Simulation summary

crystal & space group & system & lab value & method & remark & E$_{vac}$ − E$_{VBM}$ [eV] \\
\hline
Cd2ZnS3 & C2 & (100) surface, 12.0 Å film & - & r2SCAN+D4 & - & 6.29 \\
Mg$_{2}$O$_{3}$Zn & I4/mmm, No. 139 & (001) face, 6.3 Å thick & - & DFT-PBE & - & 4.50 \\
Sb$_{2}$Se$_{2}$Te & R$\bar{3}$m, No. 166 & freestanding sheet, 3-layer-thick film & - & r2SCAN+D4 & - & 5.08 \\
O$_{4}$WZn & C2/c, No. 15 & freestanding sheet, layer count 1 & - & rVV10 & - & 7.73 \\
S$_{3}$Sb$_{2}$ & Pnma, No. 62 & freestanding sheet, layer count 1 & - & r2SCAN+D3(BJ) & - & 5.55 \\
Br$_{4}$F$_{2}$Mg$_{3}$ & I4/mmm, No. 139 & (100) face, 3.9 Å thick & - & DFT-PBE & - & 6.76 \\
InSbTe$_{3}$ & R3m, No. 160 & freestanding sheet, layer count 1 & - & PBE+D3(BJ) & doubtful & 5.17 \\
ordered In$_{0.5}$Ga$_{0.5}$Se & - & freestanding sheet & - & DFT-PBE & doubtful & 5.65 \\
CuPt-ordered In$_{0.5}$Ga$_{0.5}$Sb & - & (11$\bar{2}$0) face, 4.5 Å thick & - & DFT-PBEsol & - & 4.84 \\
AgCuS & Cmcm, No. 63 & (100) face, 7.8 Å thick & - & DFT-PBEsol & - & 5.55 \\
ordered GeS$_{0.5}$Te$_{0.5}$ & Cm, No. 8 & (010) face, 10.0 Å thick & - & DFT-HSE06 & - & 4.92 \\
barite-type ClKO$_{4}$ & - & (001) face, 11.2 Å thick & - & DFT-PBE & - & 7.37 \\
ordered HgSe$_{0.5}$Te$_{0.5}$ & Pmc2$_{1}$, No. 26 & (110) face, 3.9 Å thick & - & HSEsol & - & 5.64 \\
Pb3SSeTe(100) slab & No. 107 & 8.7 Å thick film & - & HSE06@PBE & - & 4.91 \\
COSSi$_{2}$ & Cc, No. 9 & (010) face, 12.3 Å thick & - & DFT-PBE & - & 5.84 \\
FNZr & F$\bar{4}$3m, No. 216 & (110) face, 9.1 Å thick & - & DFT-PBE & - & 4.84 \\
CdSeTeZn & P3m1, No. 156 & (11$\bar{2}$0) face, 6.5 Å thick & - & DFT-PBE & - & 5.62 \\
CaCl$_{2}$ & Fm$\bar{3}$m, No. 225 & (111) face, 7.6 Å thick & - & SCAN & - & 7.73 \\
cotunnite-type CaH$_{2}$ & Pnma, No. 62 & (010) face, 3.5 Å thick & - & DFT-HSE06 & - & 5.78 \\
CdSb & Pbca & (010) surface, 8.3 Å film & - & DFT (LDA) & - & 4.66 \\
ferroelectric orthorhombic HfO$_{2}$ & - & (010) face, 10.0 Å thick & - & DFT-PBEsol & - & 7.14 \\
AlLaO$_{3}$ & I4/mcm, No. 140 & (100) face, 10.8 Å thick & - & HSE06@PBE & - & 7.33 \\
ordered Sn$_{0.5}$Ge$_{0.5}$Se & Cmc2$_{1}$, No. 36 & (110) face, 8.3 Å thick & - & HSE06@PBE & - & 4.87 \\
BiSbSeTe$_{2}$ & - & freestanding sheet & - & PBE+D3(BJ) & doubtful & 5.17 \\
AlB2N3 & I-4m2 & (100) surface, 5.4 Å film & - & DFT-PBEsol & - & 5.63 \\
O$_{4}$SeSn & - & freestanding sheet & - & DFT-PBEsol & - & 7.89 \\
wurtzite Si$_{0.5}$Ge$_{0.5}$ & P6$_{3}$mc, No. 186 & (10$\bar{1}$0) face, 10.2 Å slab, dangling bonds saturated with H & - & HSE06@PBE & doubtful: the k-mesh, or the interpolation on it, may be too coarse & 4.73 \\
WS2 & P63/mmc & sheet, 5 layers & WS2 (R3m): ionisation energy 5.74 eV (film, 1 layer) & DFT (LDA) & - & 4.99 \\
alpha-quartz GeO$_{2}$ & P3$_{1}$21, No. 152 & (0001) face, 9.4 Å thick & - & DFT-r2SCAN & - & 8.49 \\
GaIn$_{2}$N$_{6}$Sc$_{3}$ & C2/m, No. 12 & (010) face, 9.6 Å thick & - & DFT-PBEsol & - & 4.16 \\
HgSe$_{2}$Sn & Cm, No. 8 & freestanding sheet, 4-layer-thick film & - & HSE06@PBE & - & 5.78 \\
In2O3 & C2/m & (100) surface, 17.4 Å film & In2O3 (Ia-3): ionisation energy 8.15 eV & r2SCAN+D3(BJ) & - & 6.53 \\